## monoclinic In4Ga2P5As (space group Pm), +2% biaxial strain in the (100) plane, other dimensions held
HSE06@PBE results
calculated direct gap Eg,dir: 0.778 eV

## tetragonal Sn2ZnO3 (space group P4mm)
HSE06@PBE results
calculated direct gap Eg,dir: 2.145 eV

## SnCl2, 2D sheet
DFT (PBEsol) results
calculated direct gap Eg,dir: 3.006 eV

## tetragonal MgCdTe2 (space group P-4m2), +2.4% uniaxial strain along [001], other dimensions held
PBE0@PBE results
calculated direct gap Eg,dir: 2.831 eV

## HgZn3S4 (space group P3m1), +1.5% biaxial strain in the (0001) plane
DFT (PBE) results
calculated direct gap Eg,dir: 0.788 eV

## tetragonal Ba2Hf2O5S (space group I4/mmm)
DFT (PBE) results
calculated direct gap Eg,dir: 2.156 eV

## AlBN2 (space group P3m1), -3% biaxial strain in the (0001) plane
DFT (PBE) results
calculated direct gap Eg,dir: 4.923 eV

## trigonal In3GaSe2S2 (space group P3m1)
PBE+D3(BJ) results
calculated direct gap Eg,dir: 0.504 eV

## Tl2AlGaSe2Te2, 2D sheet
DFT (PBE) results
calculated direct gap Eg,dir: 0.837 eV

## WMo2S4TeSe, 2D sheet, -3% biaxial strain in its plane
DFT (PBEsol) results
calculated direct gap Eg,dir: 1.611 eV

## SnSe2, sheet, +6% biaxial strain in its plane
DFT (PBE) results
calculated direct gap Eg,dir: 1.034 eV

## lithium niobate-type MgTiO3
PBE0 results
calculated direct gap Eg,dir: 5.988 eV
lab value: MgTiO3 (R-3): band gap 3.7 eV (298 K)

## monoclinic SiGe (space group Cm), +2.4% biaxial strain in the (001) plane
PBE0@PBE results
calculated direct gap Eg,dir: 1.721 eV

## triclinic Cd3Br4Cl2 (space group P-1), -2.4% biaxial strain in the (100) plane
PBE0@PBE results
calculated direct gap Eg,dir: 5.066 eV

## orthorhombic CuSbS2 (space group Pnma), +1% uniaxial strain along [001], other dimensions held
HSE06 hybrid DFT results
calculated direct gap Eg,dir: 1.840 eV
lab value: unstrained CuSbS2 (Pnma): smallest direct gap 1.6 eV (300 K, optical absorption)

## monoclinic Ge11Si3 (space group Cm)
r2SCAN meta-GGA results
calculated direct gap Eg,dir: 1.079 eV

## orthorhombic Pb3ZrTi2O9 (space group Pmm2)
HSE03 results
calculated direct gap Eg,dir: 3.474 eV

## monoclinic GeSn2N4 (space group P2_1/m), +2% uniaxial strain along [001]
HSE06@PBE results
calculated direct gap Eg,dir: 1.740 eV

## trigonal Se (space group P3_121), -2.25% biaxial strain in the (0001) plane, other dimensions held
revPBE+D3(BJ) results
remark: doubtful: the gap is so narrow that the bands may be crossed or inverted
calculated direct gap Eg,dir: 0.166 eV
lab value: unstrained Se (P3221): smallest direct gap 1.95 eV (at an unstated temperature)

## trigonal CdZnSSe (space group P3m1), +1% biaxial strain in the (0001) plane
HSE06@PBE results
calculated direct gap Eg,dir: 1.987 eV
lab value: Cd0.5Zn0.5S0.5Se0.5 (wurtzite, P63mc): band gap 2.43 eV (film, 300 K, optical transmission)

## SbNbC2, 2D sheet, -1.2% uniaxial strain in its plane, at right angles to a shortest lattice vector
PBE+SOC results
calculated direct gap Eg,dir: 1.555 eV

## 2H-WTe2
GW (G0W0 from LDA) results
calculated direct gap Eg,dir: 1.369 eV

## 2H-ZnS, -2.4% biaxial strain in the (0001) plane, other dimensions held
HSE06@PBE results
calculated direct gap Eg,dir: 3.618 eV
lab value: unstrained ZnS (2H, P63mc): band gap 3.91 eV (2 K, gap at Gamma)

## ZB InP, +1% biaxial strain in the (001) plane
GW (G0W0 from PBE) results
calculated direct gap Eg,dir: 0.766 eV
lab value: unstrained InP (F-43m): band gap 1.35 eV (300 K)